Simulation summary

When pyrite-type PbO2 (space group Pa-3) is calculated with vdW-DF-cx, the volume is 13 Å³ per atom. Experimentally, PbO2 (P42/mnm) has a volume of 13.87 Å³/atom (diffraction).